Calculated properties

Ti4N5 (titanium nitride) (space group I4/m), wavelength: 633, thickness: 10; r2SCAN, from the optical spectrum; plasma frequency ωp of the free electrons: 3.58 eV
Pb(OH)Cl (space group C2/m); rev-vdW-DF2; magnetization M: 0.00 μB per atom
Ta2Ni3Si Laves phase (20-21) surface; r2SCAN; surface energy per unit area: 2.70 J m-2
PbSnO3 (lead tin oxide) (space group R-3); HSE06+D3; calculated Eg (direct): 4.26 eV; volumetric mass density: 7.70 g/cm3; vs experimental value: PbSnO3 (phase not stated): density 8.1 g/cm³; PbSnO3 (Fd-3m): band gap 2.8 eV (powder, UV-vis diffuse reflectance)
YNi4Ge2 (yttrium nickel germanide) (space group Pnma), (001) surface, spin polarisation off; r2SCAN; work function φ: 4.05 eV
CaCoSi2O6 (space group C2/c); HSE06, on the structure from r2SCAN+U; high-frequency relative permittivity: 3.02
Li2GeS3 (space group Cc), (001) surface; r2SCAN+rVV10; surface energy per unit area: 0.59 J m-2
Ho-Pt-Bi compound Ho5Pt2Bi (space group I4/mcm); r2SCAN+rVV10; G-modulus: 27 GPa; elastic modulus: 71 GPa
La-Zn-Al compound LaZn9Al2 (space group I4_1/amd); a learned potential, at 300 K with vibrations, on a structure that the potential relaxed and DFT didn't; V(300 K) from an ML potential including phonons: 16.81 Å^3/atom
NaGaTe2 (sodium gallium telluride) (space group I4/mcm); TASK; calculated Eg,dir^TASK − Eg,fund^TASK: 0.18 eV
K3SmSb2O6 (space group P-3m1); r2SCANh; ΔHf: -2.15 eV atom⁻¹
Mn3Pd20P6 (space group Fm-3m), (111) surface; r2SCAN; work function φ: 4.76 eV
Li3PrS3 (lithium praseodymium sulfide) (space group R-3); r2SCAN (remark: 4f moments left out); magnetization M: 0.00 μB per atom
RhBr3 (rhodium bromide) (space group P6_3/mcm); r2SCAN+U+rVV10; ΔHf: -0.51 eV atom⁻¹; vs experimental value: RhBr3 (C2/m): formation enthalpy -50 kcal/mol (298 K)
Zn2SnSiN4 (space group Pc), temperature: 300; r2SCAN; κL along the highest-κ direction at 300 K (r2SCAN, BTE): 38.83 W m⁻¹ K⁻¹; Tr(κL)/3 of the isotopically pure material at 300 K (BTE, r2SCAN functional): 38.42 W m⁻¹ K⁻¹; four-phonon (4ph) share of scattering among the phonons responsible for heat transport at 300 K from the Peierls–Boltzmann equation in r2SCAN: 3.8 %; phonon MFP at 50% of cumulative κL at 300 K from the Boltzmann transport equation with r2SCAN: 444.1 nm; lattice thermal conductivity κa at 300 K from r2SCAN BTE calculations: 34.31 W m⁻¹ K⁻¹; b-axis lattice thermal conductivity at 300 K from the Boltzmann transport equation with r2SCAN: 35.75 W m⁻¹ K⁻¹
SrGeF6 (space group R-3); r2SCAN+rVV10; ΔHf: -3.34 eV atom⁻¹